Relaxed structures from a DFT study of Sc on Hf's site in HfSiO4 (I41/amd)

They can include metastable forms and reference structures, such as a clean host or a free molecule. Learned potentials proposed many of the starting structures, and made any amorphous part.

A periodic cell (Hf15O64ScSi16, charge -1), relaxed in r2SCAN with forces of up to 0.18 eV/Å left:
96
Lattice="6.5812 -6.5812 5.9708 6.5812 6.5812 5.9708 -6.5812 -6.5812 5.9708" pbc="T T T"
O -1.22 -1.645 2.656
O 1.221 -1.645 2.656
Si 0 -1.646 3.731
Hf 3.294 1.647 3.732
O 3.29 -2.863 4.142
O 3.29 -0.43 4.143
O 0 -2.867 4.806
O 0 -0.426 4.806
Hf 0 -4.941 5.222
Si 3.293 -1.647 5.229
O -4.502 -4.942 5.634
O -2.071 -4.935 5.64
O 2.071 -4.936 5.64
O 4.503 -4.942 5.634
O 2.071 1.643 5.64
O 4.502 1.649 5.635
O 2.056 -1.647 6.29
O 4.485 -1.646 6.32
Si -3.29 -4.937 6.717
Si 3.29 -4.938 6.716
Hf 0 -1.647 6.722
Sc 6.581 -1.645 6.716
Si 3.29 1.645 6.717
Hf 6.581 4.934 6.71
O 0.001 -6.152 7.133
O 6.581 -6.171 7.143
O 0 -3.721 7.128
O 6.582 -3.742 7.113
O 6.582 0.451 7.112
O 6.582 2.88 7.145
O -3.292 -6.157 7.793
O 3.293 -6.157 7.793
O -3.285 -3.726 7.8
O 3.286 -3.726 7.798
O 3.285 0.432 7.799
O 3.292 2.865 7.793
Hf -3.287 -8.227 8.21
Hf 3.288 -8.227 8.21
Si 0 -4.934 8.213
Si 6.582 -4.934 8.203
Hf 3.317 -1.646 8.197
Si 6.581 1.642 8.203
O -1.218 -8.227 8.611
O 1.219 -8.227 8.611
O -1.22 -1.646 8.622
O 1.22 -1.646 8.623
O 5.334 -1.646 8.678
O 7.828 -1.646 8.677
O -1.223 -4.929 9.281
O 1.224 -4.928 9.282
O 5.365 -4.937 9.29
O 7.799 -4.938 9.29
O 5.365 1.645 9.29
O 7.798 1.645 9.29
Si 0 -8.228 9.702
Hf 3.289 -4.935 9.701
Si 0 -1.646 9.702
Si 6.582 -1.646 9.701
Hf 3.289 1.643 9.701
Hf 9.874 1.642 9.703
O 3.292 -9.444 10.113
O 3.292 -7.01 10.114
O 3.281 -2.869 10.122
O 9.881 -2.869 10.122
O 3.281 -0.423 10.123
O 9.882 -0.423 10.122
O -0.001 -9.475 10.724
O 0.001 -6.982 10.727
O 0 -2.867 10.781
O 6.582 -2.865 10.792
O 0 -0.426 10.781
O 6.581 -0.428 10.793
Hf 0 -11.491 11.206
Si 3.289 -8.227 11.201
Hf -0.001 -4.963 11.205
Hf 6.582 -4.934 11.193
Si 3.288 -1.646 11.192
Si 9.875 -1.646 11.191
O 2.079 -4.931 11.604
O 4.511 -4.938 11.61
O 2.097 -8.228 12.291
O 4.526 -8.228 12.26
O 2.075 -1.646 12.276
O 4.507 -1.647 12.27
O 8.656 -1.646 12.27
O 11.088 -1.646 12.276
Si 3.291 -4.936 12.686
Hf 6.582 -1.645 12.687
O 6.582 -6.153 13.098
O 6.582 -3.721 13.105
O 3.296 -6.148 13.769
O 3.289 -3.717 13.764
Hf 3.265 -8.227 14.169
Si 6.582 -4.94 14.183
O 5.358 -4.947 15.251
O 7.804 -4.947 15.252

A periodic cell (Hf15O64ScSi16, charge +1), relaxed in r2SCAN with forces of up to 0.22 eV/Å left:
96
Lattice="6.5812 -6.5812 5.9708 6.5812 6.5812 5.9708 -6.5812 -6.5812 5.9708" pbc="T T T"
O -1.199 -1.684 2.641
O 1.229 -1.653 2.691
Si -0.012 -1.662 3.744
Hf 3.287 1.628 3.744
O 3.292 -2.85 4.143
O 3.256 -0.425 4.154
O -0.064 -2.862 4.846
O -0.071 -0.454 4.835
Hf -0.01 -4.95 5.218
Si 3.241 -1.643 5.229
O -4.508 -4.914 5.649
O -2.078 -4.918 5.647
O 2.062 -4.884 5.627
O 4.497 -4.925 5.63
O 2.08 1.644 5.649
O 4.517 1.624 5.636
O 2.013 -1.661 6.296
O 4.436 -1.603 6.318
Si -3.293 -4.91 6.731
Si 3.281 -4.909 6.704
Hf -0.002 -1.66 6.716
Si 3.303 1.637 6.723
Hf 6.619 4.937 6.741
Sc 6.394 -1.732 6.843
O 0.041 -6.164 7.121
O 6.597 -3.769 7.136
O 6.537 0.443 7.072
O 6.597 2.868 7.135
O 6.582 -6.187 7.157
O -0.053 -3.724 7.166
O -3.274 -6.135 7.807
O 3.277 -6.139 7.753
O -3.319 -3.694 7.822
O 3.294 -3.7 7.798
O 3.274 0.428 7.811
O 3.326 2.859 7.791
Hf 3.34 -8.219 8.149
Hf -3.279 -8.213 8.232
Si 0.011 -4.964 8.22
Si 6.594 -4.961 8.225
Hf 3.288 -1.628 8.236
Si 6.567 1.619 8.194
O 1.267 -8.358 8.556
O 1.224 -1.653 8.618
O 7.844 -1.663 8.596
O -1.192 -1.645 8.623
O -1.173 -8.116 8.706
O 5.347 -1.665 8.698
O -1.173 -5.048 9.346
O 7.803 -4.974 9.315
O 1.23 -4.926 9.296
O 5.375 -4.926 9.3
O 5.358 1.63 9.289
O 7.782 1.637 9.283
Si 0.093 -8.415 9.647
Hf 3.311 -4.884 9.684
Si 6.628 -1.66 9.694
Si 0.028 -1.643 9.708
Hf 3.281 1.647 9.71
Hf 9.863 1.668 9.7
O 3.39 -6.96 9.993
O 3.232 -9.419 10.1
O 9.932 -2.864 10.147
O 3.293 -2.842 10.138
O 3.289 -0.414 10.141
O 9.903 -0.424 10.145
O -0.088 -9.532 10.751
O 0.591 -7.159 10.781
O 0.015 -2.862 10.787
O 6.637 -2.869 10.788
O 0.021 -0.446 10.796
O 6.629 -0.441 10.774
Si 3.207 -8.132 11.051
Hf -0.009 -11.549 11.22
Hf 0.033 -4.862 11.237
Hf 6.577 -4.945 11.205
Si 3.314 -1.629 11.22
Si 9.912 -1.642 11.217
O 2.092 -4.916 11.607
O 4.511 -4.947 11.619
O 1.622 -7.791 11.695
O 4.149 -8.206 12.34
O 2.102 -1.639 12.306
O 4.536 -1.637 12.299
O 8.686 -1.646 12.263
O 11.127 -1.643 12.28
Si 3.297 -4.936 12.702
Hf 6.612 -1.653 12.66
O 6.573 -6.176 13.096
O 6.548 -3.729 13.117
O 3.236 -6.16 13.78
O 3.317 -3.713 13.778
Si 6.568 -4.963 14.184
Hf 3.334 -8.211 14.318
O 5.347 -4.997 15.252
O 7.79 -4.947 15.258

A periodic cell (Hf41O168ScSi42, charge -1), relaxed in r2SCAN:
252
Lattice="-13.1625 0 5.9708 -6.5812 -13.1625 0 3.2906 3.2906 14.927" pbc="T T T"
O -4.473 -8.227 0.353
Si -3.288 -4.934 0.747
O -6.581 -10.335 1.14
O -6.58 -12.76 1.177
O -9.871 -12.737 1.824
O -3.28 -6.144 1.832
O -3.291 -3.716 1.825
Si -6.581 -11.522 2.234
Si -6.581 -4.932 2.234
Hf -3.29 -1.645 2.24
O -7.827 -8.227 2.707
O -5.335 -8.227 2.708
O -1.217 -1.653 2.655
O -5.362 -1.637 2.656
O -11.948 -11.523 3.319
O -7.795 -11.523 3.323
O -7.795 -4.93 3.323
O -5.367 -4.931 3.324
Hf -9.869 -11.512 3.73
Si -6.582 -8.227 3.731
Hf -9.869 -4.942 3.731
Hf -3.294 -4.941 3.732
Si -6.58 -1.643 3.732
O -9.871 -2.863 4.144
O -3.29 -2.863 4.146
O -3.288 -0.428 4.146
O -9.886 -9.45 4.154
O -9.886 -7.003 4.154
O -3.276 -7.003 4.155
O -13.151 -9.444 4.808
O -6.582 -9.442 4.826
O -13.151 -7.008 4.808
O -6.582 -7.011 4.826
O -6.58 -2.859 4.812
O -6.581 -0.428 4.814
O -0.001 -0.432 4.813
Hf -13.162 -11.514 5.223
Hf -6.582 -11.51 5.221
Si -9.876 -8.227 5.222
Hf -13.162 -4.935 5.224
Hf -6.58 -4.943 5.222
Si -9.871 -1.647 5.224
Si -3.289 -1.645 5.224
O -17.66 -11.526 5.631
O -15.232 -11.518 5.64
O -11.089 -11.523 5.639
O -8.655 -11.519 5.64
O -11.089 -4.93 5.64
O -8.654 -4.934 5.641
O -4.506 -4.933 5.641
O -2.072 -4.932 5.642
O -15.21 -8.226 6.286
O -11.088 -8.227 6.311
O -8.661 -8.227 6.305
O -4.503 -8.227 6.306
O -11.085 -1.65 6.305
O -8.654 -1.647 6.303
O -4.506 -1.644 6.305
O -2.074 -1.646 6.305
Si -16.451 -11.519 6.717
Si -9.872 -11.519 6.717
Hf -13.166 -8.226 6.72
Hf -6.582 -8.226 6.71
Si -9.871 -4.935 6.718
Si -3.29 -4.935 6.72
Hf -13.163 -1.641 6.713
Hf -6.58 -1.648 6.715
O -13.159 -10.303 7.131
O -6.583 -10.301 7.134
O -13.159 -6.151 7.131
O -6.583 -6.152 7.133
O -13.162 -3.719 7.13
O -6.582 -3.719 7.13
O -6.581 0.427 7.132
O 0.001 0.427 7.131
O -16.444 -10.31 7.803
O -9.873 -10.303 7.798
O -9.874 -6.151 7.798
O -3.29 -6.152 7.798
O -9.871 -3.72 7.799
O -3.29 -3.718 7.799
O -9.871 0.424 7.795
O -3.291 0.428 7.797
Si -13.163 -11.518 8.21
Hf -16.486 -8.226 8.195
Hf -9.874 -8.227 8.207
Hf -3.294 -8.225 8.21
Si -13.162 -4.935 8.21
Si -6.582 -4.935 8.21
Hf -9.873 -1.645 8.21
Hf -3.29 -1.647 8.213
Si 0 1.644 8.21
O -14.384 -8.228 8.617
O -11.947 -8.227 8.629
O -7.802 -8.227 8.621
O -5.367 -8.228 8.621
O -11.943 -1.654 8.627
O -7.798 -1.646 8.622
O -5.366 -1.644 8.622
O -1.215 -1.644 8.622
O -18.53 -11.523 9.294
O -14.377 -11.522 9.292
O -11.946 -11.517 9.29
O -14.376 -4.931 9.292
O -11.945 -4.936 9.29
O -7.799 -4.934 9.29
O -5.365 -4.934 9.287
O -1.217 1.642 9.289
O 1.216 1.644 9.29
Hf -16.457 -11.511 9.701
Si -13.173 -8.227 9.699
Si -6.584 -8.227 9.7
Hf -9.87 -4.937 9.704
Hf -3.291 -4.937 9.711
Si -13.162 -1.647 9.703
Si -6.582 -1.646 9.702
Si 0.001 -1.645 9.702
Hf -3.29 1.644 9.704
O -16.44 -9.45 10.125
O -9.873 -9.445 10.116
O -9.873 -7.011 10.116
O -3.291 -7.015 10.114
O -9.871 -2.862 10.117
O -3.29 -2.856 10.114
O -9.87 -0.429 10.115
O -3.291 -0.429 10.112
O -13.166 -9.443 10.782
O -6.589 -9.445 10.778
O -13.167 -7.012 10.782
O -6.585 -7.011 10.779
O -13.161 -2.863 10.784
O -6.584 -2.862 10.78
O -6.584 -0.428 10.78
O 0.005 -0.426 10.779
Si -16.451 -8.226 11.193
Si -9.873 -8.228 11.195
Si -3.291 -8.23 11.198
Hf -13.165 -4.937 11.195
Hf -6.574 -4.937 11.198
Si -9.87 -1.644 11.195
Si -3.29 -1.642 11.199
Hf -6.583 1.644 11.195
Hf 0 1.646 11.196
O -17.67 -11.521 11.61
O -15.236 -11.521 11.611
O -11.091 -4.937 11.606
O -8.659 -4.937 11.608
O -4.505 -4.936 11.595
O -2.075 -4.936 11.594
O -4.508 1.642 11.608
O -2.077 1.642 11.608
O 2.075 1.65 11.608
O -15.237 -8.227 12.28
O -11.091 -8.229 12.273
O -8.657 -8.227 12.275
O -4.515 -8.24 12.265
O -11.088 -1.644 12.274
O -8.655 -1.644 12.276
O -4.514 -1.632 12.266
O -2.067 -1.631 12.266
Hf -13.166 -8.226 12.687
Hf -6.576 -8.223 12.687
Si -9.875 -4.937 12.688
Si -3.29 -4.936 12.689
Hf -13.162 -1.645 12.687
Hf -6.575 -1.649 12.689
Hf -0.005 -1.649 12.69
Si -9.872 1.644 12.688
Si -3.292 1.636 12.691
O -13.163 -10.3 13.101
O -6.587 -10.302 13.098
O -13.161 -6.152 13.101
O -6.587 -6.15 13.096
O -13.159 -3.72 13.101
O -6.587 -3.722 13.096
O -6.586 0.43 13.099
O 0.004 0.43 13.098
O -3.29 -6.182 13.713
O -3.291 -3.69 13.713
O -16.454 -10.302 13.767
O -9.874 -10.302 13.763
O -9.883 -6.156 13.764
O -9.882 -3.718 13.764
O -9.872 0.428 13.769
O -3.291 0.424 13.772
Hf -9.873 -8.228 14.18
Hf -3.291 -8.194 14.195
Si -13.162 -4.936 14.182
Si -6.586 -4.936 14.185
Hf -3.29 -1.678 14.196
Hf -9.871 -1.647 14.181
Si -6.583 1.645 14.18
Si 0 1.645 14.179
O -14.379 -8.228 14.593
O -11.948 -8.228 14.591
O -7.803 -8.227 14.595
O -5.374 -8.235 14.587
O -11.946 -1.644 14.592
O -7.802 -1.644 14.596
O -5.374 -1.636 14.588
O -1.207 -1.636 14.588
O -7.825 -4.936 15.242
O -14.38 -4.935 15.256
O -11.947 -4.936 15.262
O -5.399 -4.936 15.279
O -7.8 1.645 15.259
O -5.368 1.648 15.26
O -1.216 1.649 15.259
O 1.215 1.642 15.26
Si -13.163 -8.227 15.673
Si -6.584 -8.228 15.673
Hf -9.869 -4.937 15.679
Sc -3.291 -4.937 15.675
Si -6.583 -1.643 15.674
Hf -9.873 1.648 15.675
Hf -3.291 1.64 15.669
O -16.453 -9.444 16.082
O -9.874 -9.443 16.085
O -9.876 -7.013 16.086
O -9.875 -2.858 16.086
O -3.29 -2.828 16.068
O -9.874 -0.426 16.088
O -3.29 -0.403 16.104
O -13.16 -9.445 16.751
O -13.161 -7.01 16.751
O -6.592 -7.018 16.758
O -13.16 -2.861 16.751
O -6.591 -2.853 16.759
O -6.582 -0.424 16.75
Si -9.874 -8.229 17.166
Hf -13.166 -4.936 17.17
Hf -6.549 -4.936 17.151
Si -9.873 -1.643 17.167
Hf -6.58 1.646 17.168
O -11.084 -4.935 17.582
O -8.649 -4.936 17.572
O -8.656 1.649 17.579
O -4.508 1.653 17.582
O -15.231 -8.241 18.237
O -11.09 -8.228 18.246
O -11.09 -1.645 18.246
O -8.656 -1.639 18.246
Hf -13.169 -8.224 18.66
Si -9.86 -4.935 18.655
Si -9.872 1.655 18.662
O -13.157 -6.151 19.068
O -13.158 -3.722 19.068
O -6.578 2.86 19.071
O -9.872 0.431 19.735
O -9.872 2.866 19.744
Si -13.159 -4.936 20.157
O -11.941 -1.645 20.567

A periodic cell (Hf41O168ScSi42, charge +1), relaxed in r2SCAN:
252
Lattice="-13.1625 0 5.9708 -6.5812 -13.1625 0 3.2906 3.2906 14.927" pbc="T T T"
Si -3.285 -4.948 0.754
O -6.586 -12.776 1.174
O -6.583 -10.358 1.162
O -9.884 -12.731 1.833
O -3.333 -6.164 1.846
O -3.283 -3.727 1.829
Si -6.591 -4.954 2.217
Hf -3.289 -1.642 2.237
Si -6.586 -11.555 2.25
O -5.332 -8.232 2.624
O -7.825 -8.243 2.724
O -1.218 -1.658 2.65
O -5.365 -1.638 2.656
O -11.959 -11.499 3.331
O -7.803 -11.532 3.33
O -5.374 -4.95 3.304
O -7.799 -4.949 3.31
Hf -9.878 -11.517 3.738
Si -6.547 -8.233 3.729
Hf -9.87 -4.937 3.73
Hf -3.302 -4.917 3.733
Si -6.582 -1.648 3.736
O -9.869 -2.863 4.146
O -3.299 -2.859 4.142
O -3.296 -0.427 4.144
O -9.897 -9.447 4.155
O -9.891 -7.009 4.152
O -3.261 -7.013 4.188
O -13.23 -9.432 4.837
O -6.538 -9.447 4.812
O -13.236 -7.03 4.826
O -6.543 -7.016 4.81
O -6.58 -2.866 4.813
O -6.588 -0.431 4.816
O -0.001 -0.436 4.808
Hf -13.176 -11.53 5.231
Hf -6.585 -11.521 5.227
Si -9.88 -8.228 5.226
Hf -13.163 -4.937 5.22
Hf -6.583 -4.939 5.217
Si -9.87 -1.647 5.227
Si -3.295 -1.642 5.223
O -17.678 -11.503 5.638
O -15.252 -11.488 5.646
O -11.102 -11.514 5.647
O -8.664 -11.515 5.64
O -11.092 -4.946 5.641
O -8.654 -4.941 5.634
O -4.505 -4.936 5.628
O -2.071 -4.931 5.633
O -11.11 -8.227 6.302
O -8.663 -8.227 6.304
O -4.499 -8.228 6.33
O -11.086 -1.652 6.306
O -8.654 -1.645 6.308
O -4.509 -1.642 6.304
O -2.077 -1.646 6.298
O -15.614 -8.207 6.363
Si -16.469 -11.49 6.728
Si -9.88 -11.516 6.721
Hf -13.141 -8.233 6.708
Hf -6.579 -8.227 6.718
Si -9.87 -4.939 6.715
Si -3.289 -4.937 6.708
Hf -13.162 -1.668 6.717
Hf -6.581 -1.65 6.723
O -13.187 -10.293 7.138
O -6.589 -10.295 7.129
O -13.181 -6.176 7.129
O -6.57 -6.152 7.134
O -13.166 -3.741 7.124
O -6.568 -3.723 7.136
O -6.588 0.432 7.13
O 0 0.438 7.121
O -16.514 -10.269 7.813
O -9.876 -10.299 7.799
O -9.87 -6.157 7.794
O -3.292 -6.152 7.794
O -9.866 -3.723 7.795
O -3.295 -3.721 7.789
O -9.873 0.447 7.8
O -3.296 0.43 7.804
Si -13.171 -11.517 8.214
Si -6.584 -11.513 8.207
Hf -9.857 -8.229 8.218
Hf -3.289 -8.236 8.229
Si -13.169 -4.953 8.206
Si -6.57 -4.938 8.218
Hf -9.869 -1.644 8.205
Hf -3.288 -1.642 8.205
Hf -16.414 -8.219 8.357
O -14.357 -8.234 8.604
O -11.938 -8.235 8.609
O -7.793 -8.216 8.624
O -5.365 -8.228 8.625
O -11.942 -1.657 8.62
O -5.358 -1.653 8.624
O -7.791 -1.642 8.628
O -1.217 -1.615 8.599
O -18.533 -11.546 9.303
O -14.388 -11.517 9.292
O -11.952 -11.515 9.29
O -14.388 -4.952 9.282
O -11.948 -4.95 9.279
O -7.788 -4.938 9.295
O -5.356 -4.939 9.313
O -1.22 1.644 9.288
O 1.216 1.652 9.285
Hf -16.464 -11.536 9.713
Si -13.141 -8.235 9.701
Si -6.578 -8.218 9.706
Hf -9.867 -4.937 9.693
Hf -3.28 -4.938 9.664
Si -13.161 -1.651 9.696
Si -6.572 -1.649 9.705
Si 0.002 -1.622 9.672
Hf -3.292 1.641 9.704
O -9.869 -9.446 10.116
O -9.869 -7.014 10.112
O -3.325 -7.015 10.129
O -9.864 -2.866 10.108
O -3.249 -2.877 10.112
O -9.865 -0.434 10.11
O -3.314 -0.441 10.135
O -16.421 -9.442 10.16
O -13.162 -9.449 10.778
O -6.591 -9.438 10.78
O -13.161 -7.017 10.77
O -6.565 -7.002 10.788
O -13.162 -2.868 10.771
O -6.569 -2.864 10.787
O -6.55 -0.438 10.793
O 0.007 -0.416 10.769
Si -16.437 -8.229 11.246
Si -9.866 -8.228 11.195
Si -3.301 -8.249 11.198
Hf -13.159 -4.937 11.176
Hf -6.587 -4.931 11.21
Si -9.864 -1.652 11.19
Si -3.274 -1.669 11.201
Hf -6.582 1.64 11.198
Hf 0.004 1.662 11.188
O -2.034 -5.065 11.528
O -17.665 -11.522 11.609
O -15.233 -11.532 11.612
O -11.084 -4.937 11.593
O -8.652 -4.938 11.602
O -4.505 1.647 11.612
O -2.072 1.647 11.609
O 2.075 1.639 11.602
O -4.469 -4.839 11.683
O -4.52 -8.276 12.27
O -15.22 -8.227 12.306
O -11.085 -8.229 12.271
O -8.653 -8.223 12.275
O -4.46 -1.753 12.327
O -11.082 -1.646 12.264
O -8.648 -1.646 12.27
O -2.055 -1.628 12.278
Si -3.203 -5.13 12.628
Hf -13.149 -8.234 12.692
Hf -6.582 -8.229 12.693
Si -9.874 -4.935 12.678
Hf -6.58 -1.65 12.694
Hf -13.159 -1.636 12.67
Hf 0.02 -1.598 12.652
Si -9.869 1.64 12.69
Si -3.287 1.665 12.686
O -13.161 -10.308 13.1
O -6.588 -10.296 13.1
O -13.152 -6.156 13.074
O -6.586 -6.15 13.102
O -13.152 -3.712 13.075
O -6.613 -3.721 13.105
O -6.565 0.422 13.104
O 0.006 0.443 13.098
O -3.369 -6.251 13.731
O -16.449 -10.304 13.766
O -9.869 -10.292 13.772
O -9.878 -6.151 13.758
O -2.701 -3.871 13.756
O -9.874 -3.719 13.757
O -9.868 0.425 13.769
O -3.288 0.445 13.773
Si -13.156 -4.933 14.137
Hf -3.306 -8.272 14.203
Hf -9.869 -8.219 14.179
Si -6.62 -4.937 14.183
Hf -9.867 -1.647 14.172
Hf -3.263 -1.557 14.214
Si -6.576 1.641 14.183
Si -0.001 1.655 14.183
O -14.375 -8.225 14.604
O -11.943 -8.236 14.587
O -7.805 -8.219 14.599
O -5.377 -8.242 14.599
O -5.356 -1.651 14.59
O -11.941 -1.624 14.57
O -7.79 -1.65 14.59
O -1.199 -1.631 14.587
O -1.679 -4.499 14.667
O -14.372 -4.935 15.211
O -11.944 -4.939 15.225
O -7.831 -4.948 15.265
O -5.417 -4.903 15.265
O -7.794 1.64 15.26
O -5.359 1.646 15.262
O -1.219 1.649 15.261
O 1.214 1.643 15.262
Si -13.154 -8.237 15.674
Si -6.591 -8.224 15.68
Hf -9.873 -4.939 15.663
Si -6.575 -1.651 15.673
Hf -9.87 1.636 15.668
Hf -3.29 1.675 15.69
Sc -3.475 -5.024 15.804
O -3.33 -2.833 16.015
O -16.447 -9.452 16.078
O -9.876 -9.432 16.096
O -9.88 -7.006 16.085
O -9.877 -2.869 16.081
O -9.86 -0.435 16.08
O -3.281 -0.409 16.089
O -13.138 -7.016 16.743
O -13.17 -2.851 16.693
O -13.157 -9.449 16.757
O -6.585 -7.006 16.758
O -6.592 -2.864 16.758
O -6.575 -0.433 16.752
Hf -13.133 -4.931 17.071
Si -9.881 -8.215 17.174
Hf -6.601 -4.933 17.183
Si -9.863 -1.651 17.157
Hf -6.582 1.641 17.166
O -11.093 -4.962 17.552
O -8.667 -4.936 17.603
O -8.654 1.634 17.577
O -4.507 1.648 17.582
O -15.24 -8.244 18.24
O -8.656 -1.665 18.248
O -11.081 -1.635 18.234
O -11.098 -8.219 18.255
Hf -13.174 -8.235 18.659
Si -9.901 -4.945 18.656
Si -9.872 1.63 18.654
O -13.079 -3.674 18.936
O -13.234 -6.133 19.044
O -6.583 2.863 19.077
O -9.874 0.413 19.733
O -9.87 2.837 19.742
Si -13.257 -4.847 19.997
O -11.943 -1.666 20.567

A periodic cell (Hf15O64ScSi16, charge +1), relaxed in HSE06 with forces of up to 0.10 eV/Å left:
96
Lattice="6.5812 -6.5812 5.9708 6.5812 6.5812 5.9708 -6.5812 -6.5812 5.9708" pbc="T T T"
O -1.193 -1.683 2.646
O 1.225 -1.653 2.692
Si -0.009 -1.662 3.745
Hf 3.288 1.63 3.747
O 3.295 -2.845 4.147
O 3.264 -0.428 4.157
O -0.061 -2.858 4.844
O -0.068 -0.461 4.835
Hf -0.009 -4.951 5.218
Si 3.253 -1.641 5.231
O -2.083 -4.914 5.649
O 2.065 -4.884 5.63
O 4.492 -4.924 5.634
O 4.513 1.623 5.639
O -4.505 -4.91 5.652
O 2.085 1.644 5.652
O 2.029 -1.657 6.297
O 4.449 -1.602 6.313
Si -3.294 -4.908 6.731
Si 3.28 -4.908 6.705
Hf 0.003 -1.662 6.716
Si 3.303 1.638 6.724
Hf 6.619 4.936 6.741
Sc 6.393 -1.734 6.855
O 0.039 -6.161 7.125
O 6.594 -3.762 7.143
O 6.537 0.437 7.074
O 6.595 2.856 7.136
O 6.582 -6.177 7.157
O -0.053 -3.73 7.164
O -3.274 -6.128 7.806
O 3.276 -6.132 7.753
O -3.32 -3.697 7.82
O 3.295 -3.701 7.795
O 3.274 0.432 7.808
O 3.327 2.856 7.789
Hf 3.339 -8.218 8.148
Hf -3.275 -8.211 8.235
Si 0.01 -4.963 8.219
Si 6.592 -4.956 8.225
Hf 3.29 -1.627 8.235
Si 6.566 1.61 8.192
O 1.261 -8.365 8.558
O 1.219 -1.656 8.621
O 7.832 -1.663 8.587
O -1.188 -1.648 8.622
O -1.165 -8.119 8.707
O 5.356 -1.666 8.694
O -1.171 -5.046 9.341
O 7.798 -4.972 9.311
O 1.224 -4.925 9.293
O 5.379 -4.926 9.3
O 5.362 1.625 9.287
O 7.777 1.633 9.278
Si 0.094 -8.417 9.65
Hf 3.309 -4.884 9.681
Si 6.63 -1.661 9.693
Si 0.026 -1.646 9.708
Hf 3.281 1.649 9.707
Hf 9.861 1.669 9.704
O 3.382 -6.965 9.998
O 3.224 -9.412 10.102
O 3.297 -2.835 10.142
O 3.29 -0.417 10.144
O 9.902 -0.426 10.148
O 9.931 -2.859 10.151
O -0.09 -9.527 10.754
O 0.618 -7.176 10.784
O 0.015 -2.861 10.785
O 6.637 -2.865 10.784
O 0.023 -0.451 10.791
O 6.629 -0.446 10.77
Si 3.193 -8.132 11.054
Hf -0.012 -11.547 11.218
Hf 0.03 -4.868 11.234
Hf 6.58 -4.945 11.205
Si 3.315 -1.627 11.222
Si 9.913 -1.641 11.217
O 2.095 -4.915 11.611
O 4.506 -4.948 11.621
O 1.596 -7.793 11.668
O 4.132 -8.205 12.337
O 2.106 -1.638 12.305
O 4.532 -1.634 12.299
O 8.692 -1.644 12.261
O 11.125 -1.641 12.278
Si 3.297 -4.936 12.702
Hf 6.613 -1.655 12.661
O 6.573 -6.174 13.1
O 6.547 -3.736 13.115
O 3.236 -6.153 13.78
O 3.317 -3.716 13.777
Si 6.568 -4.963 14.183
Hf 3.333 -8.21 14.32
O 5.351 -4.993 15.249
O 7.785 -4.945 15.255

A periodic cell (Hf15O64ScSi16, charge -1), relaxed in HSE06 with forces of up to 0.16 eV/Å left:
96
Lattice="6.5812 -6.5812 5.9708 6.5812 6.5812 5.9708 -6.5812 -6.5812 5.9708" pbc="T T T"
O -1.215 -1.647 2.658
O 1.216 -1.646 2.659
Si 0 -1.646 3.731
Hf 3.29 1.645 3.729
O 3.293 -2.858 4.147
O 3.293 -0.434 4.147
O 0 -2.861 4.803
O 0 -0.432 4.804
Hf 0 -4.94 5.22
Si 3.297 -1.646 5.232
O -4.497 -4.942 5.637
O -2.075 -4.936 5.643
O 2.076 -4.937 5.642
O 4.496 -4.942 5.636
O 2.076 1.644 5.642
O 4.498 1.65 5.636
O 2.064 -1.646 6.288
O 4.487 -1.646 6.316
Si -3.29 -4.938 6.716
Si 3.29 -4.937 6.716
Hf 0 -1.645 6.721
Sc 6.582 -1.646 6.716
Si 3.29 1.645 6.715
Hf 6.583 4.937 6.712
O 6.581 -6.164 7.145
O 0.001 -6.147 7.136
O 0 -3.726 7.13
O 6.581 -3.74 7.117
O 6.581 0.449 7.117
O 6.581 2.873 7.145
O -3.291 -6.152 7.79
O 3.291 -6.152 7.791
O -3.285 -3.731 7.796
O 3.285 -3.731 7.796
O 3.286 0.439 7.796
O 3.292 2.858 7.79
Hf -3.288 -8.228 8.213
Hf 3.287 -8.227 8.215
Si 0 -4.934 8.212
Si 6.582 -4.931 8.201
Hf 3.324 -1.646 8.195
Si 6.582 1.639 8.201
O -1.212 -8.227 8.612
O 1.212 -8.227 8.612
O -1.216 -1.647 8.625
O 1.216 -1.647 8.625
O 5.346 -1.646 8.673
O 7.817 -1.646 8.673
O -1.216 -4.928 9.281
O 1.217 -4.928 9.28
O 5.37 -4.935 9.286
O 7.793 -4.935 9.287
O 5.37 1.643 9.286
O 7.793 1.643 9.287
Si 0 -8.228 9.702
Hf 3.291 -4.936 9.704
Si 0.001 -1.646 9.701
Si 6.581 -1.646 9.701
Hf 3.289 1.643 9.704
Hf 9.874 1.644 9.699
O 3.29 -9.439 10.117
O 3.289 -7.016 10.117
O 3.282 -2.864 10.123
O 9.881 -2.863 10.123
O 3.283 -0.429 10.123
O 9.881 -0.429 10.123
O -0.001 -9.464 10.73
O 0 -6.993 10.731
O -0.001 -2.862 10.778
O 6.582 -2.858 10.792
O 0 -0.431 10.779
O 6.581 -0.434 10.792
Hf 0.001 -11.486 11.21
Si 3.285 -8.228 11.202
Hf 0.003 -4.971 11.21
Hf 6.58 -4.934 11.19
Si 3.288 -1.646 11.19
Si 9.875 -1.646 11.191
O 2.085 -4.932 11.608
O 4.506 -4.938 11.614
O 2.095 -8.228 12.285
O 4.519 -8.228 12.258
O 2.081 -1.646 12.273
O 4.501 -1.646 12.267
O 8.663 -1.646 12.268
O 11.082 -1.646 12.274
Si 3.291 -4.936 12.688
Hf 6.581 -1.647 12.688
O 6.582 -6.147 13.101
O 6.582 -3.727 13.107
O 3.296 -6.144 13.767
O 3.29 -3.721 13.761
Hf 3.257 -8.228 14.163
Si 6.581 -4.939 14.184
O 5.365 -4.946 15.252
O 7.799 -4.945 15.251
